Calculated properties

Crystal	Space group	System	Method	Remark	Result	expt.
(210) monoclinic Cu8Mg4Ge4Te15Se surface	Cm, monoclinic	-	r2SCAN	may be polar	surface energy 0.40 J/m2	-
(320) orthorhombic Hg2TeS surface	Pna21, orthorhombic	-	r²SCAN+rVV10	-	VBM depth below vacuum 5.39 eV	-
CaZnSi	P63/mmc	-	r²SCAN+rVV10	-	mass density 3.56 g/cm^3; energy above the convex hull of competing phases -52 meV atom⁻¹; E_coh 3.44 eV atom⁻¹; total DOS at the Fermi energy 0.13 per eV per atom	-
rhombohedral BaCu4As2	R-3m, rhombohedral	-	r2SCAN	-	mass density 7.18 g/cm^3; energy above the convex hull of competing phases 47 meV atom⁻¹; E_coh 3.73 eV atom⁻¹; total DOS at the Fermi energy 0.22 per eV per atom	-
orthorhombic AlSn15O32	Fmmm, orthorhombic	-	B3LYP	-	theoretical energy gap 1.09 eV	-
tetragonal Ga4SnSb2Te	I-42m, tetragonal	-	derived from HSE06, and from the study of doping limits (r²SCAN+rVV10, against HSE06's band edges)	-	width of the Fermi-level window between the doping limits 0.21 eV	-
(210) antiperovskite Ba3SnO surface	-	-	r²SCAN+rVV10	-	surface energy 0.78 J/m2	-
CaNi2Cu3	Cmmm	-	r2SCAN	-	mass density 6.87 g/cm^3; energy above the convex hull of competing phases -3 meV atom⁻¹; E_coh 3.95 eV atom⁻¹; total DOS at the Fermi energy 0.48 per eV per atom	-
orthorhombic Cs7RbHg4Ge4Te16	F222, orthorhombic	-	HSEsol	-	mass density 5.82 g/cm^3; energy above the convex hull of competing phases 7 meV atom⁻¹	-
orthorhombic Mg32Pt16CuSn15	Fmm2, orthorhombic	-	r2SCAN	-	E_f -0.60 eV atom⁻¹	-
monoclinic Li2ZrO3	C2/m, monoclinic	-	HSE06	-	theoretical energy gap 5.78 eV	Li2ZrO3 (C2/c): smallest direct gap 5.5 eV (powder, UV-vis diffuse reflectance)
orthorhombic LaCo5P3	Cmcm, orthorhombic	-	r2SCAN	-	E_f -0.72 eV atom⁻¹	-
ScFeB4	Pbam	(041) surface, no spin	r2SCAN	-	work function 4.52 eV	-
cubic MgIrSn	F-43m, cubic	-	r2SCAN	-	net spin moment 0.00 μB/atom	-
hexagonal GdInO3	-	-	HSE06	-	E_f -2.60 eV atom⁻¹	-
tetragonal CdBeS2	I-42d, tetragonal	-	r²SCAN+rVV10	-	mass density 4.09 g/cm^3; energy above the convex hull of competing phases 29 meV atom⁻¹; E_coh 3.82 eV atom⁻¹	-
triclinic Mn24Si8O32ClF15	P1, triclinic	-	r²SCAN+U	-	E_f -2.64 eV atom⁻¹	-
trigonal Mg2Ga2Se2S3	P-3m1, trigonal	-	HSE06	-	theoretical lowest direct bandgap 2.52 eV; theoretical band gap with SOC 2.48 eV	-
tetragonal Rb2TeCl4	P4/mmm, tetragonal	-	HSE06	-	theoretical energy gap 2.31 eV	-
K3W2N5	I41	-	r2SCAN	-	net spin moment 0.00 μB/atom	-
cubic SrTiO3	Pm-3m	-	HSE06, of the electrons alone, at long wavelengths	-	RI 2.252; birefringence Δn 0.000	refractive index 2.41 (cubic, 298 K); SrTiO3 (phase not stated): size of the birefringence 0.0024 (single crystal, fully 18O-substituted, approximate low-temperature maximum, under 1.40 kV/cm along [110], rotating analyzer)
orthorhombic Sc2Au	Pnma, orthorhombic	-	PBEsol	-	B0 90 GPa	-
InSeS	P21/c	-	r²SCAN+rVV10	-	theoretical lowest direct bandgap 1.87 eV	-
hexagonal Rb3TlAu6Se5	P-62c, hexagonal	-	G0W0@r²SCAN (with r²SCAN's spin-orbit coupling added)	-	minimum vertical band gap from one-shot GW with spin-orbit coupling 2.61 eV; smallest vertical gap minus band gap by single-shot GW including spin-orbit effects 0.06 eV	-
tetragonal PdZn15Sn16Sb32	P-4, tetragonal	-	HSEsol	-	theoretical energy gap 0.00 eV	-
orthorhombic Nd2PtO4	Cmce, orthorhombic	-	HSE06	4f levels left out	theoretical energy gap 2.11 eV	-
MgSiAsP	I212121	interstitial Ag	the study of a defect (r²SCAN, against HSE06's band edges)	-	E_f(defect) at EF = (EV + EC)/2 for the most favorable chemical potentials 1.54 eV; midgap interstitial formation energy E_form relative to the elemental phase 1.54 eV	-
hexagonal Al3BC3	P63/mmc, hexagonal	-	r²SCAN+rVV10	-	B0 161 GPa	Al3BC3 (phase not stated): bulk modulus 123 GPa (ceramic)
(100) orthorhombic Sr3P4 surface	Fdd2, orthorhombic	-	r²SCAN+rVV10	-	surface energy 0.76 J/m2	-
Cu2GaBSe4	I-4	-	HSE06+D3	-	V/N 18.7 Å^3/atom	-
tetragonal SrPd4Sb2	P42/mnm, tetragonal	-	r2SCAN	-	B0 107 GPa	-
orthorhombic LiBiO3	Pccn, orthorhombic	-	HSE06	-	theoretical lowest direct bandgap 1.70 eV; theoretical band gap with SOC 1.74 eV; mass density 7.53 g/cm^3; energy above the convex hull of competing phases 21 meV atom⁻¹	optical gap 1.7 eV (diffuse reflectance), band gap 1.63 eV